DFT results

* PuRhGa (space group P-62m): DFT (PBEsol) (remark: not the ground state) lattice parameter a 6.929 Å, lattice parameter c 3.948 Å, calculated density 12.64 g/cm3, mean distance to the closest neighbouring atom 2.704 Å
* rhombohedral MnCr<sub>2</sub>GeS<sub>6</sub> (space group R3, rhombohedral), R3 ordering, 75% unlike pairs: DFT (r2SCAN) lattice parameter a 6.126 Å, lattice parameter c 16.50 Å, calculated density 3.938 g/cm3, mean distance to the closest neighbouring atom 2.407 Å
* monoclinic C<sub>10</sub>H<sub>16</sub>N<sub>4</sub>O<sub>4</sub> (space group P2<sub>1</sub>/c, monoclinic), pressure: 1 GPa: r²SCAN+D3(BJ) lattice parameter a 4.875 Å, lattice parameter b 22.48 Å, lattice parameter c 6.902 Å, calculated density 1.440 g/cm3, mean distance to the closest neighbouring atom 1.115 Å, minimum first-shell distance around N 1.031 Å
* Sn3Se4 (space group C2/m), -1% biaxial strain in the (001) plane: DFT (r2SCAN) lattice parameter a 15.35 Å, lattice parameter b 3.989 Å, lattice parameter c 7.067 Å, calculated density 5.740 g/cm3, mean distance to the closest neighbouring atom 2.807 Å, minimum first-shell distance around Se 2.770 Å
* trigonal Mn<sub>2</sub>Rh<sub>3</sub>Sb (space group P-3m1, trigonal): DFT (PBEsol) lattice parameter a 4.341 Å, lattice parameter c 5.359 Å, calculated density 10.26 g/cm3, mean distance to the closest neighbouring atom 2.619 Å, minimum first-shell distance around Mn 2.600 Å, largest Mn–ligand distance in the first coordination shell 3.108 Å
* O1-NiO<sub>2</sub> (space group P-3m1, trigonal): HSE06+D3 lattice parameter a 2.761 Å, calculated density 4.978 g/cm3, mean distance to the closest neighbouring atom 1.846 Å, minimum first-shell distance around Ni 1.846 Å, largest Ni–ligand distance in the first coordination shell 1.846 Å
* monoclinic Sn<sub>2</sub>H<sub>2</sub>Cl<sub>4</sub> (space group P2<sub>1</sub>/c, monoclinic), under biaxial strain of +2% in the (001) plane: r²SCAN+rVV10 lattice parameter a 7.684 Å, lattice parameter b 6.305 Å, lattice parameter c 8.618 Å, calculated density 3.171 g/cm3, mean distance to the closest neighbouring atom 2.023 Å, minimum first-shell distance around Cl 2.334 Å
* monoclinic ordered Al<sub>1.5</sub>Ga<sub>0.5</sub>Se<sub>3</sub> (space group Cm, monoclinic), under biaxial strain of -1.5% in the (001) plane: hybrid DFT (HSE06) lattice parameter a 12.99 Å, lattice parameter b 6.978 Å, lattice parameter c 7.114 Å, calculated density 3.791 g/cm3, mean distance to the closest neighbouring atom 2.366 Å, minimum first-shell distance around Se 2.332 Å
* rhombohedral Pb<sub>2</sub>CoTeO<sub>6</sub> (space group R-3, rhombohedral), ε_[0001] = +1.2%, uniaxial: hybrid DFT (HSE06) lattice parameter a 5.675 Å, lattice parameter c 13.91 Å, calculated density 8.951 g/cm3, mean distance to the closest neighbouring atom 2.074 Å, minimum first-shell distance around Te 1.922 Å, largest Te–ligand distance in the first coordination shell 1.922 Å [expt.: unstrained Pb2CoTeO6 (cubic, Fm-3m): density = 8.994 g/cm³ (single crystal, X-ray density from cell); unstrained Pb2CoTeO6 (rhombohedral ordered double perovskite, R-3): a = 5.678 Å (295 K, hexagonal setting, X-ray powder diffraction)]
* tetragonal Cd<sub>3</sub>Dy (space group I4/mmm, tetragonal), ε_[110] = -1.2%, uniaxial: DFT (PBEsol) lattice parameter a 5.016 Å, lattice parameter c 7.044 Å, calculated density 9.367 g/cm3, mean distance to the closest neighbouring atom 3.064 Å, minimum first-shell distance around Dy 3.064 Å, largest Dy–ligand distance in the first coordination shell 3.064 Å
* monoclinic PtPd<sub>2</sub>NiGe<sub>4</sub> (space group Pm, monoclinic), ε_[001] = +4.5%, uniaxial: DFT (r2SCAN) lattice parameter a 5.590 Å, lattice parameter b 3.532 Å, lattice parameter c 6.397 Å, calculated density 9.955 g/cm3, mean distance to the closest neighbouring atom 2.455 Å, minimum first-shell distance around Ge 2.426 Å
* MnBiNO (space group P4/nmm), at 12 GPa: DFT (r2SCAN) lattice parameter a 3.795 Å, lattice parameter c 7.457 Å, calculated density 9.090 g/cm3, mean distance to the closest neighbouring atom 2.116 Å, avg. NN distance at the Mn site (4 neighbors) 1.945 Å
* monoclinic Co<sub>2</sub>Pd<sub>3</sub>Ni<sub>3</sub> (space group Pm, monoclinic): DFT (r2SCAN) lattice parameter a 5.178 Å, lattice parameter b 3.713 Å, lattice parameter c 5.695 Å, calculated density 10.26 g/cm3, mean distance to the closest neighbouring atom 2.512 Å, conventional unit cell angle β 115.0 deg
* orthorhombic PdNi<sub>3</sub>B<sub>2</sub> (space group Fmm2, orthorhombic), ε_[100] = +2%, uniaxial: DFT (r2SCAN) lattice parameter a 4.479 Å, lattice parameter b 7.185 Å, lattice parameter c 7.070 Å, calculated density 8.879 g/cm3, mean distance to the closest neighbouring atom 2.143 Å, minimum first-shell distance around Ni 2.121 Å
* HfZrTiSe6 (space group P312), +0.5% biaxial strain in the (0001) plane: HSE06+D3 lattice parameter a 6.414 Å, lattice parameter c 6.257 Å, calculated density 5.896 g/cm3, mean distance to the closest neighbouring atom 2.592 Å, minimum first-shell distance around Zr 2.675 Å, largest Zr–ligand distance in the first coordination shell 2.675 Å
* orthorhombic C<sub>2</sub>N<sub>2</sub>Te<sub>2</sub> (space group P2<sub>1</sub>2<sub>1</sub>2<sub>1</sub>, orthorhombic), pressure: 4 GPa: HSE06+D3 lattice parameter a 4.876 Å, lattice parameter b 6.127 Å, lattice parameter c 16.04 Å, calculated density 4.260 g/cm3, mean distance to the closest neighbouring atom 1.456 Å, minimum first-shell distance around C 1.159 Å